compound & space group & case & method & remark & calculated band gap [eV] & measured \\
\hline
SrMg₃SiN₄ & I4₁/a & - & HSEsol & - & 3.86 & band gap 3.9 eV \\
wolframite-type magnesium wolframate & P2/c & using the r²SCAN-relaxed structure & DD-r2SCANH with spin-orbit coupling & - & 5.86 & band gap 4.95 eV (77 K, excitation threshold of thermally stimulated luminescence) \\
Fe3Al2Si4 & Cmcm & - & r2SCAN+D4 & - & 0.00 & - \\
Ag2PdO2 & Immm & on the r2SCAN structure & HLE17 & - & 0.61 & - \\
PbFe12O19 & P63/mmc & - & HSE06, corrected for spin-orbit coupling & - & 2.82 & band gap 2.3 eV \\
dicopper tin trisulfide & Cc & - & PBE0 & - & 1.42 & - \\
Ba₂B₁₀O₁₇ & P1̄ & using the r²SCAN-relaxed structure & B3LYP & it relaxed far from the starting structure & 7.95 & - \\
Tl₄Nb₂S₁₁ & P1̄ & at the r2SCAN+rVV10 geometry & LC-ωPBE & - & 6.38 & - \\